First-principles data

DFT (r2SCAN) run on monoclinic AlGa4Ag (space group C2/c, monoclinic) finished: real relative permittivity (n² − k²) at 633 nm = -38, imaginary relative permittivity (2nk) at 633 nm = 28
DFT (r2SCAN) run on hexagonal Ta3TiSe6 (space group P6322, hexagonal) finished: Fermi-level DOS including spin-orbit effects = 0.18 per eV per atom
hybrid DFT (HSE06) run on tetragonal PdSrRaO2F2 (space group I4mm, tetragonal) finished: calculated E_gap = 0.8 eV
DFT (r2SCAN) run on tetragonal ZnRhZrHf (space group P4mm, tetragonal) finished: Hf-site Vzz = 0.07 ×10²¹ V/m², hafnium electric field gradient (EFG) asymmetry parameter = 0.00, unsigned quadrupole coupling constant (QCC) of Hf = 5.71 MHz, highest-frequency Hf NQR line = 1.22 MHz, Zr-site Vzz = -1.22 ×10²¹ V/m², zirconium electric field gradient (EFG) asymmetry parameter = 0.00
DFT (r2SCAN) run on Zr10Sn3Bi3 (space group P-62m) finished: nearest-neighbour Zr–Zr distance = 2.85 Å, first-neighbor distance r(Zr–Sn) = 2.91 Å, first-neighbor distance r(Zr–Bi) = 2.96 Å
DFT (r2SCAN) run on monoclinic NbPbF7 (space group P21/m, monoclinic) finished: heat of formation = -3.2 eV per atom
DFT (r2SCAN) run on tetragonal VLaGe (space group P4/nmm, tetragonal) finished: La 5d orbital occupancy per atom = 2.2, barycentre of the filled part of the La 5d band referenced to the Fermi energy = -1.72 eV, La 4f orbital occupancy per atom = 0.1, barycentre of the filled part of the La 4f band referenced to the Fermi energy = -1.28 eV, V 3d orbital occupancy per atom = 3.8, barycentre of the filled part of the V 3d band referenced to the Fermi energy = -1.33 eV
r2SCAN+U run on triclinic Mn2Ca2O7 (space group P-1, triclinic) finished: incompressibility = 79 GPa
DFT (r2SCAN) run on hexagonal PtErAs (space group P63/mmc, hexagonal) (remark: metallic, and in good metals electrons carry most of the heat) finished: Pugh ratio (K/G) = 2.62, longitudinal wave velocity = 3.94 km s⁻¹, transverse wave speed cT = 1.98 km s⁻¹, average speed of sound = 2.22 km s⁻¹, Debye temperature TD = 245 K, minimum lattice thermal conductivity = 0.60 W/m-K
hybrid DFT (HSE06) run on trigonal Ge2Sb2Se5 (space group P-3m1, trigonal) finished: calculated Eg^dir = 0.46 eV, calculated energy gap including spin-orbit interaction = 0.39 eV, calculated lowest direct bandgap including spin-orbit interaction = 0.39 eV
r2SCAN+rVV10 run on monoclinic Tl5I3Br2 (space group C2/m, monoclinic) finished: heat of formation = -0.8 eV per atom
DFT (r2SCAN) run on monoclinic Zn2Ag3Sc4 (space group C2/m, monoclinic) finished: magnetisation μ0M = 0.050 T, Fermi-level spin polarization = -3 %
r2SCAN+rVV10 run on monoclinic Pa2Tl3NaS6 (space group C2/m, monoclinic) finished: density of states at the Fermi level = 0.37 per eV per atom
r2SCAN+rVV10 run on Bi2OS2 (space group P4/nmm) finished: incompressibility = 72 GPa
DFT (r2SCAN) run on skutterudite iridium triantimonide finished: Pugh ratio (K/G) = 1.57, longitudinal wave velocity = 4.68 km s⁻¹, transverse wave speed cT = 2.75 km s⁻¹, average speed of sound = 3.04 km s⁻¹, Debye temperature TD = 309 K, minimum lattice thermal conductivity = 0.66 W/m-K; vs lab value: longitudinal speed of sound 4675 m/s (skutterudite, 298 K, ultrasonic), transverse speed of sound 2717 m/s (skutterudite, 298 K, ultrasonic), mean speed of sound 3.015 km/s, Debye temperature 303 K (skutterudite)
r2SCAN shifted to the HSE06 gap run on orthorhombic AuLaO3 (space group Pbcm, orthorhombic) finished: energy at which direct absorption first reaches 1 per micrometre = 3.66 eV, calculated absorption onset energy minus bandgap = 0.15 eV, energy at which direct absorption first reaches 10 per micrometre = 4.10 eV, direct-transition absorption coefficient α(589 nm) = 0.00 per μm, ideal solar cell efficiency for a 0.5 μm thick absorber with direct absorption only = 0.8 %
r2SCAN shifted to the HSE06 gap run on monoclinic Ho2SmPmN4 (space group P2/m, monoclinic) (remark: 4f levels left out) finished: calculated absorption onset energy minus bandgap = 0.23 eV, energy at which direct absorption first reaches 10 per micrometre = 1.07 eV, direct-transition absorption coefficient α(589 nm) = 23 per μm, ideal solar cell efficiency for a 0.5 μm thick absorber with direct absorption only = 20.3 %
DFT (r2SCAN) run on tetragonal Al3Fe4W (space group P4/mmm, tetragonal) finished: average Bader volume of W = 15.9 Å^3, average Bader volume of Fe = 16.0 Å^3, average Bader volume of Al = 7.4 Å^3
DFT (r2SCAN) run on hexagonal FeLa6Ge2 (space group P-62m, hexagonal) finished: magnetization M = 0.0 Bohr magnetons per atom
r2SCAN + spin-orbit coupling run on cubic SrBa3O4 (space group Pm-3m, cubic) finished: SOC-corrected r2SCAN band gap = 2.41 eV
DFT (r2SCAN) run on tetragonal CuMnZr6 (space group I4/mmm, tetragonal) finished: unscreened Drude plasma energy = 3.68 eV, smallest principal value of unscreened ħω_p = 3.11 eV, lowest plasmon energy ħω_pl = 16.41 eV, quasi-static Q_LSPR (−ε1/ε2) at 633 nm = 0.45, solar absorptance of an opaque sample = 35 %, T_lum (film thickness 10 nm) = 24 %
r2SCAN+rVV10 run on Cs2SiSeS2 (space group C2/m) finished: mean energy of the filled sulfur 3p states measured from the valence band edge = -2.08 eV
DFT (r2SCAN) run on orthorhombic Ag10YSr (space group Pmmm, orthorhombic) finished: plasma frequency = 5.10 eV, √⟨v_F²⟩ = 6.35 ×10⁵ m/s, ρ·λ = 13.8 ×10⁻¹⁶ Ω m², lowest Drude plasma frequency = 3.90 eV, largest principal plasma frequency = 6.65 eV, figure of merit ρλ along the optimal transport axis = 9.32 ×10⁻¹⁶ Ω m²
r2SCAN+rVV10 run on C16H16Cl2N4O6 (space group P-1) finished: N 2p orbital occupancy per atom = 3.4, mean energy of the filled nitrogen 2p states measured from the valence band edge = -5.00 eV, Cl 3p orbital occupancy per atom = 5.7, mean energy of the filled chlorine 3p states measured from the valence band edge = -0.59 eV